SrCuSeF [P4/nmm] / DFT-HSE06 / calculated energy band gap: 2.4 eV; vs experiment: SrCuSeF (P4/nmm): optical gap 2.8 eV (at an unstated temperature, by optical transmission, on a film)
La2ScSi2 [Immm] / r²SCAN+SOC / mean atomic volume: 26 Å^3/atom
Cu2In3 [P-3m1] / DFT-HSE06 / mean atomic volume: 20 Å^3/atom
FrRb2H3 [P-3m1] / DFT-PBEsol / average electronic part of the relative permittivity: 3.262 / zero-frequency electronic refractive index (directional average): 1.806 / Δn (ne − no): -0.003